DFT results

Q: What does r2SCAN+rVV10 give for L21 SnMnRh2?
A: The volume is 15 Å³ per atom.
Experiment gives SnMnRh2 (Fm-3m) a volume of 15.27 Å³/atom (diffraction).

Task: estimate the OFR2 result for Mo5Ge3 (space group No. 193).
Answer: volume 15 Å³ per atom